r²SCAN+rVV10 predicts that Se2S in C2 has a volume of 26.1 A^3/atom. r²SCAN+U gives Ba$_{4}$Cu$_{3}$O$_{10}$S in #217 a volume of 14.8 A^3/atom. r²SCAN predicts that CdBaTe$_{2}$ in #62 has a volume of 37.8 A^3/atom. r²SCAN+rVV10 predicts that VSbS$_{3}$ in #148 has a volume of 22.1 A^3/atom. r²SCAN gives LuBi3O6 in R-3 a volume of 16.9 A^3/atom. r²SCAN gives Ni$_{16}$Dy$_{6}$Si$_{7}$ in #225 a volume of 14.3 A^3/atom. HSE06 predicts that SnGe12Si4 in Fd-3m has a volume of 26.2 A^3/atom. r²SCAN+rVV10 gives Ba$_{4}$Te$_{3}$ in #166 a volume of 48.2 A^3/atom. r²SCAN predicts that RbB3O5 in P212121 has a volume of 12.5 A^3/atom. As measured, it has a volume of 12.39 Å³/atom (diffraction). r²SCAN gives Ni5Al4Sb2 in P-3m1 a volume of 15.6 A^3/atom. r²SCAN predicts that CoNiSi4 in R-3m has a volume of 12.6 A^3/atom. r²SCAN gives ZnBa$_{2}$O$_{3}$ in #44 a volume of 17.7 A^3/atom. Experiment gives ZnBa2O3 (C2/c) a volume of 17.36 Å³/atom (diffraction).